Simulation summary

HSE run on spinel Co2GeO4 (remark: the magnetic order is undecided) finished: maximum local moment m_max = 2.63 μ_B, saturation magnetisation μ_0M_s = 0.97 T, energy advantage of parallel spin alignment over the best alternative arrangement = 3 meV per magnetic atom [experiment: ordered moment = 3 μB (spinel, slightly tetragonal below the Neel temperature, for Co)]
r2SCAN+rVV10 run on BiCrO3 in Pnma finished: formation energy from the elements = -1.91 eV/atom
r2SCAN+rVV10 run on AsBiGa2 in I-42d (remark: with spin-orbit coupling) finished: E_hull (compound itself excluded from the hull) = 50 meV atom⁻¹
HSE run on Ga2GeS in I-42d finished: formation energy from the elements = -0.36 eV/atom
GGA-PBEsol run on HfTi3 in P63/mmc, (10-10) surface finished: vacuum work function = 3.90 eV
r2SCAN+rVV10 run on La4O4Sb3 in I4/mmm finished: formation energy from the elements = -2.71 eV/atom
r²SCAN run on RuAl2 in I4/mmm finished: modulus of rigidity = 138 GPa, Young modulus = 332 GPa
r²SCAN run on CdPt5Si in P4/mmm, (111) facet finished: surface formation energy = 1.62 J m⁻²
r²SCAN run on GeNbZr in Pnma, (103) facet finished: surface formation energy = 2.23 J m⁻²
r²SCAN run on Co47Ga16Sn in Fmm2 finished: modulus of rigidity = 85 GPa, Young modulus = 221 GPa
r²SCAN run on ZrFe3Ge2 in Pnma finished: average energy of a set of vacancies = 1.02 eV
r2SCANh run on MgO6Sr2Te in C2/m finished: magnetic moment = 0.00 μ_B/atom
r2SCAN, quasi-harmonic to first order run on GaNTi2 in P63/mmc finished: direction-averaged linear expansion coefficient αL(300 K) computed with the r2SCAN functional = 8.0 10⁻⁶/K, linear thermal expansivity α averaged from 300 K to 1000 K using the r2SCAN meta-GGA = 9.3 10⁻⁶/K, mode-averaged Grüneisen parameter at 300 K calculated with the r²SCAN functional = 1.53, (∂P/∂T)_V at 300 K (r2SCAN) = 4.01 MPa/K
r²SCAN run on Mg3Pd4Sb in R-3m finished: magnetic moment = 0.00 μ_B/atom
r²SCAN run on HfN3Sc2 in Immm, neutral N monovacancy finished: M_tot(with vacancy) − M_tot(pristine) = 0.00 μ_B
r2SCAN+rVV10 run on BiCu3S3 in P212121, (101) surface (remark: perhaps lowered by a distortion) finished: surface formation energy = 0.56 J m⁻²
r2SCAN+rVV10 run on CeMgGa3 in I-4m2 finished: modulus of rigidity = 41 GPa, Young modulus = 103 GPa
r²SCAN run on B2 CaPd, (211) facet finished: surface formation energy = 0.80 J m⁻²
r2SCAN+rVV10 run on CsMgCl3 in P63/mmc finished: ρ = 3.19 g/cm^3, E_hull (compound itself excluded from the hull) = -26 meV atom⁻¹, cohesion energy = 3.66 eV/atom [experiment: density = 3.07 g/cm³ (hexagonal, CsNiCl3 type, single crystal, directly measured density)]
HSE run on Ruddlesden-Popper Ba2O4Pb in I4/mmm finished: calculated direct gap Eg^dir = 3.11 eV
r²SCAN run on I6LiRb2Y in Fm-3m finished: incompressibility = 15 GPa
r2SCAN+U run on O15Ti8 in P-1 finished: magnetic moment = 0.00 μ_B/atom
r2SCAN+rVV10 run on CaY5Bi6 in C2/m finished: ρ = 7.63 g/cm^3, E_hull (compound itself excluded from the hull) = 13 meV atom⁻¹, cohesion energy = 4.36 eV/atom, electronic DOS g(EF) = 0.21 per eV per atom
HSE06 (on a learned potential's structures, which DFT didn't relax again where its forces were small, with any size correction from that potential's own relaxations, and in HSE06's lattice) run on GeO3Sr in Pm-3m finished: HSE06 migration barrier of interstitial H along the lowest-energy path = 0.293 eV